At the PET-OMat-S (machine-learned potential) level, InAlN₂ [P3m1] shows a volume of 13 Å³ per atom.
According to DFT (LDA), TiZrCN [P4/mmm] has a computed band gap of 0.0 eV.
At the PBE0@PBE level, the (010) surface of HfSnS₄ [Pc] (6.3 Å thin film) shows an electron affinity of 4.8 eV.
According to DFT-PBEsol, the point defect Sn_Ge⁰ (site 1 of 2) in SnGeSiN₄ [Pm] (supercell of 28 atoms) has a mean outward shift of the defect site's first shell of neighbours of 0.139 Å and a largest shift of a host atom of 0.242 Å.
At the DFT-PBEsol level, Na₂Cu₂TeO₆ [C2/m] shows a lattice constant a of 5.800 Å, a lattice constant b of 8.648 Å and a lattice constant c of 5.986 Å. Experimentally, it has a = 5.706, b = 8.675, c = 5.938 Å (single crystal, single-crystal X-ray diffraction, on the paper's own axes).
According to DFT-PBE, the (100) surface of YIrCoSi₂ [I4̄m2] (4.0 Å thin film) has a mean distance to the nearest neighbour of 2.367 Å, a distance between the film's outermost nuclei of 3.176 Å and a shortest distance between two atoms of 2.299 Å.
According to DFT-PBE, antifluorite Rb2Se [Fm-3m] has a volume of 44 Å³ per atom. In the lab, it shows a volume of 42.97 Å³/atom (diffraction).
According to HSE06@PBE, the point defect v_S⁰ (site 1 of 3) in a sheet of W₄SeS₇ (supercell of 36 atoms) (remark: doubtful) has an electron affinity of 4.0 eV.
At the DFT-PBEsol level, Ni₃Fe [I4/mmm] shows a density of states within about 0.2 eV of the Fermi level of 0.989 states/eV per atom, a mean Fermi velocity of 2.420 10⁵ m/s, a spin polarisation near the Fermi level of -67.18 % and a largest spin moment on one atom of 2.741 μB. Experimentally, Ni3Fe (Pm-3m) has an ordered moment of 2.97 μB (for Fe, neutron diffraction).
According to MEAM (force field), Mn₃Fe₄ [R3̄m] has a volume of 12 Å³ per atom.
At the HSEsol level, zinc-blende CdSe [F4̄3m] shows a computed band gap of 1.3 eV. As measured, it has a band gap of 1.7 eV (zincblende, 300 K).
At the DFT (LDA) level, a (001)-oriented slab of CaBr₂ (~11 Å thick, outermost Ca replaced by Pb) shows an ionization potential of 6.4 eV.
At the DFT-PBEsol level, the (112̄0) surface of HfZrC₂ [R3̄m] (8.2 Å thin film) shows a surface energy of 3.7 J/m².
According to WC, the point defect Ni_Mn in Mn [Fm3̄m] (1 of 27 replaced) (remark: doubtful) has a density of states within about 0.4 eV of the Fermi level of 1.419 states/eV per atom.
At the DFT-PBEsol level, a 2D sheet of BN [P6̄m2] (2 ML) shows a computed smallest direct gap of 4.397 eV. Measurements on BN (hexagonal (layered), P63/mmc) find a smallest direct gap of 6.42 eV (film, 300 K, photocurrent excitation spectroscopy).
At the DFT-PBEsol level, the point defect Fe_Pd⁰ in Fe₄CoPdNi₂ [Amm2] (supercell of 32 atoms) shows a density of states within about 0.4 eV of the Fermi level of 1.077 states/eV per atom, a spin polarisation near the Fermi level of -45.47 %, a net spin moment of the cell of 56.37 μB and a largest spin moment on one atom of 2.665 μB.
According to DFT-PBEsol, the point defect Al_Ni in γ-Ni (1 of 27 replaced) (remark: doubtful) has a net spin moment of the cell of 14.68 μB.
At the DFT-PBEsol level, the point defect v_Ag⁰ in MgAg [R3̄m] (32-atom cell, Mg-rich growth conditions) shows a defect formation energy of 0.8 eV.
According to DFT-r2SCAN, the (010) surface of LaTaO₄ [P2/c] (5.7 Å thin film) has an electron affinity of 2.2 eV.
At the DFT-PBE level, a (110)-oriented slab of GaP (~10 Å thick, outermost P replaced by N) (remark: doubtful) shows a work function of 4.9 eV.
At the DFT-PBEsol level, the (110) surface of AuIn [P4/mmm] (10.4 Å thin film) shows a mean distance to the nearest neighbour of 2.922 Å, a distance between the film's outermost nuclei of 7.862 Å and a shortest distance between two atoms of 2.922 Å.
According to optB88-vdW, Sb substituting for S (site 4 of 4) in TaMo2ReS8 [Imm2] (6.25% Sb) (remark: doubtful: the moment doesn't fit the electron count, so bands are partly filled on this k-mesh) has a net spin moment of the cell of 0.872 μB and a largest spin moment on one atom of 0.254 μB.
According to DFT (LDA), In substituting for Si in SiGe [R-3m] (1 in 14) has a lattice constant a of 3.914 Å, a lattice constant c of 19.29 Å, a mean distance from the doped site to its 4 nearest neighbours of 2.531 Å and a change in volume per atom of 1.874 %.
At the DFT-PBE level, BaSe2 [C2/c] shows a computed band gap of 0.7 eV.
According to DFT-PBEsol, Zn₃CdSn₂O₈ [Pm] has a lattice constant a of 5.323 Å, a lattice constant b of 3.280 Å and a lattice constant c of 9.623 Å.
According to DFT-PBE, Y₂ScIn₂N₅ [Immm] has a density of 6.476 g/cm³, a mean distance to the nearest neighbour of 2.333 Å, a lattice constant a of 3.374 Å, a lattice constant b of 4.781 Å, a lattice constant c of 16.61 Å and a mean distance from Sc to its 6 nearest neighbours of 2.323 Å.
According to DFT-PBEsol, the (112̄0) surface of LaCuO₃ [R3̄c] (11.0 Å thin film) (remark: doubtful: the cells may differ in a second way, such as a distortion that only some of them made, so their differences needn't come from the stated change) has a distance between the film's outermost nuclei of 10.16 Å.
At the DFT-r2SCAN level, Sb₄SeS₃I₄ [Pm] (remark: doubtful: it includes the strain energy of another functional's geometry) shows an energy of formation of -0.4 eV per atom.
At the PET-OMat-S (machine-learned potential) level, Nb₃NiZn [I4mm] shows a bulk modulus of 155 GPa.
According to DFT (LDA), N substituting for O in CuInO2 [P63/mmc] (25% N) (remark: doubtful: the moment doesn't fit the electron count, so bands are partly filled on this k-mesh) has a net spin moment of the cell of 0.638 μB and a largest spin moment on one atom of 0.251 μB.
At the DFT (LDA) level, a 2D sheet of Fe₂PCl [P4mm] (2 ML) shows a net moment of 1.2 μB per atom.
At the DFT (LDA) level, the (110) surface of LaAlGe [I4₁md] (7.6 Å thin film) shows a mean distance to the nearest neighbour of 2.662 Å, a distance between the film's outermost nuclei of 5.949 Å and a shortest distance between two atoms of 2.435 Å.